DFT results

DFT-r2SCAN run on Fe₂SbPSe₆, two-dimensional crystal, same cell size and shape as Mn₂SbPSe₆ finished: magnetic moment = 0.2 μB per atom
DFT-r2SCAN run on Ag8CrO6 in P63cm finished: magnetic moment = 0.1 μB per atom
DFT (LDA) run on cobalt nickel cadmium carbide Co₃Ni₃Cd₂C₂ in P4mm, No. 99, +0.5% (110) biaxial strain finished: magnetic moment = 0.0 μB per atom
vdW-DF2 run on intermetallic WMoCo₆ in P-6m2, No. 187, ε = +2% along [11-20], all other strain components zero finished: magnetic moment = 0.2 μB per atom
DFT-r2SCAN run on RhCo in R-3m finished: magnetic moment = 1.4 μB per atom
DFT-PBEsol run on intermetallic Co₂AgCu in P2/m, No. 10, (001) in-plane biaxial strain of +2.25%, no out-of-plane cell relaxation finished: magnetic moment = 0.8 μB per atom
WC run on intermetallic Mn₃Co₂Ni in P4/mmm, No. 123 finished: magnetic moment = 2.1 μB per atom
DFT-r2SCAN run on fct PtFe, (001) in-plane biaxial strain of +1%, no out-of-plane cell relaxation finished: magnetic moment = 1.8 μB per atom [observed: unstrained PtFe (P4/mmm): net moment 1.7 μB/atom]